DFT results

Formula	Space group	System	Theory	Remark	Result	lab value
otherwise Cl-covered Si(001)-2×1 with rebonded SB steps	-	reaction Cl* + H* → HCl(g) (recombinative desorption) at two neighbouring rebonded atoms at a step's foot (Si-Cl and Si-H), 4.73 nm² cell	transition-state theory on RPBE//r2SCAN+rVV10	r2SCAN+rVV10 missed its lab check on barriers; the products lie above the transition state; the saddle may be that of another motion	log10 of the rate coefficient for crossing the barrier, in s⁻¹, at 400 °C -6.0; log10 of the rate coefficient for crossing the barrier, in s⁻¹, at 600 °C -1.3; log10 of the rate coefficient for crossing the barrier, in s⁻¹, at 800 °C 1.6; log10 of the rate coefficient for crossing the barrier, in s⁻¹, at 1000 °C 3.6	-
methylated amorphous SiO2 with 2.8 Si-CH3/nm² and 1.4 OH/nm² (model of SiOCH)	-	reaction O-H* + Ru(tmm)(CO)3 → O-Ru(CO)3(tmm·H)* (Ru(tmm)(CO)3 = tricarbonyl(trimethylenemethane)ruthenium) at a full inhibitor layer of methanesulfonic acid (bound by MeSO3H + OH* → CH3SO3* + H2O; 0.7 per nm²), 1.45 nm² slab cell, gas phase at 10 Pa	transition-state theory on rev-vdW-DF2//r2SCAN+rVV10	not checked against measurements; one patch of a glass that a learned potential made; the product can fall back, so it assumes a further step that takes 1 s; the slab may have a lower form; with estimated vibrations	log10(r_net / s⁻¹) per site at 150 °C, competing reactions neglected -27.5; log10(r_net / s⁻¹) per site at 250 °C, competing reactions neglected -24.9; log10(r_net / s⁻¹) per site at 350 °C, competing reactions neglected -23.2	-
a free-standing (110) film of 8 cation layers cut from monoclinic (P21/c) Hf0.5Zr0.5O2	-	Hf and Zr in alternate planes, with 1 H2O taken up on each face per 38 Å² cell	r2SCAN+rVV10	not checked against measurements; sensitive to the arrangement of H	average bond length in cation layer 7 from the surface with the higher vacuum level 2.135 Å; average bond length in cation layer 8 from the surface with the higher vacuum level 2.090 Å	-
bare amorphous HfO2	-	etch step Br2(g) → Br (on 1 Hf) + Br (on 2 Hf and 1 O) (Br2 breaking its Br-Br bond), 1.19 nm² cell	r2SCAN+rVV10	not checked against measurements; one patch of a glass that a learned potential made	ΔE from the separated reactants to the product -1.20 eV	-
ScZn12	I4/mmm	-	r²SCAN	-	lattice parameter along the a axis 8.661 Å; unit-cell parameter c 5.088 Å	a = 8.814, c = 5.14 Å (diffraction)
polar Pca2₁ HfO2 containing Al on 6.25% of cation sites together with compensating O-site vacancies on 1.56% of O sites	-	(111) film biaxially strained by +2%, one Hf30Al2O63 SQS, P reversal in 32 f.u., lowest path found, path unconstrained	HSE06 on r2SCAN+rVV10 geometries	not checked against measurements	ΔEsw (switching barrier) 35.5 meV per formula unit	-
FeB-type TiSi 78° (1 -2 4)/(-1 0 1) asymmetric GB	-	-	r2SCAN + Landauer transport	this method missed its lab check on pure metals' clean boundaries; a lower structure may exist	specific resistance 6.93 fΩ m²; mean probability of electron backscattering into the (1 -2 4) grain for incidence from that grain 62.9 %; mean probability of electron backscattering into the (-1 0 1) grain for incidence from that grain 61.9 %; areal Landauer conductance 0.09006 ×10¹⁵ S/m²	-
clean molybdenum (110) surface	-	reaction Me* → CH2* + H* (ligand's decomposition on a metal; following CH4 → Me* + H), 1.12 nm² simulation cell	transition-state theory on rev-vdW-DF2//r2SCAN+rVV10	-	log10 of the rate coefficient for crossing the barrier, in s⁻¹, at 100 °C 6.1; log10 of the rate coefficient for crossing the barrier, in s⁻¹, at 200 °C 7.6; log10 of the rate coefficient for crossing the barrier, in s⁻¹, at 300 °C 8.6; log10 of the rate coefficient for crossing the barrier, in s⁻¹, at 400 °C 9.3	-
SiH3(NMe2) adsorbed on bare GaAs(110)	-	molecular adsorbate, areal density 0.74 nm⁻²	HSE06-D3//r2SCAN+rVV10	the same calculation in r2SCAN+rVV10 missed its lab check	adsorption energy, negative when adsorption is favourable -1.09 eV	-
the reaction Co(iPr-amd)2* → Co(CH3CH(CH3)NC(CH2)NCH(CH3)CH3)(iPr-amd)* + H* on Si-terminated CoSi2(111) precovered with 5.4 Cl per nm²	-	1.49 nm² cell, iPr-amd: N,N'-diisopropylacetamidinate	harmonic transition-state theory on r2SCAN+rVV10//rev-vdW-DF2	the same calculation in rev-vdW-DF2 missed its lab check on clean surfaces' barriers; may be too fast, as any rise to the separated fragments isn't counted; may be bound too weakly, as this method favours another spin	decadic logarithm of the reactive sticking coefficient at 300 °C in the absence of blocking by the layer -6.3	-
beta-Si3N4	#176	osmium at the silicon position, net spin moment: 0 μB for charge -2, 1 μB for charge -3	DD-r2SCAN	one charge is never the lowest (negative U); the spin is unsure; from an extrapolated curve; such barriers missed their lab check, and real ones can be far lower	classical thermal barrier for electron capture from the 1D configuration-coordinate model, starting charge state -2 0.96 eV	-
[MoF(H2O)5]2+ = [MoF(OH)(H2O)4]+ + H+ (aqueous)	-	-	r2SCAN-D4/SMD//B3LYP-D4 with no outer waters and a literature proton hydration energy	the same calculation in ωB97M-V/SMD missed its lab check; the method's mean absolute error on like measurements is 4.0 log units	−log₁₀ Ka (T = 25 °C) 1.9	-
a-Ta2O5 slab with 4.7 OH per nm² following the reaction MoCl5 → MoCl4(ads) + Cl(ads) (one O migrates from the surface onto Mo during relaxation of the product)	-	reaction MoOCl4* + H2 → MoHOCl3* + HCl, 1.27 nm² periodic slab model	r2SCAN+rVV10	not checked against measurements; one patch of a glass that a learned potential made; the precursor's own reaction is doubtful; the reference surface relaxed to a lower form; the slab has a lower form	surface reaction barrier starting from the adsorbed state 1.15 eV; ETS relative to the separated reactants 1.05 eV; energy of the adsorbed products relative to the separated reactants 0.83 eV; energy of the separated products relative to the separated reactants 1.25 eV; energy cost of desorbing the volatile by-product 0.43 eV	-
amorphous InGaZnO4 with 6.9 OH per nm²	-	surface Ga atom (bonded to 5 O; 2.7 Å below the adsorbate-free surface's top heavy atom) beside intact adsorbed AlCl3, coverage 0.86 per nm²	HSE06 ΔSCF on r2SCAN+rVV10 geometries	its lab check passed, but had no case like this; one small patch, and a learned potential made the glass; the surface is metastable, as it has a lower form; a bond of the surface opens	XPS chemical shift of Ga 2p3/2 from the substrate component 0.60 eV	-
ion-pair production in the gas phase (e + GaF2 → GaF⁺ + F⁻ + e)	-	-	PBE0-D3(BJ)//ωB97X-D3(BJ)	not checked against measurements	thermochemical threshold at 0 K 10.15 eV	-
gas-phase reaction e + Zr(OH)4 → OH⁺ + Zr(OH)3 + 2e	-	-	PBE0-D3(BJ)//ωB97X-D3(BJ)	not checked against measurements	thermochemical threshold at 0 K 18.18 eV	-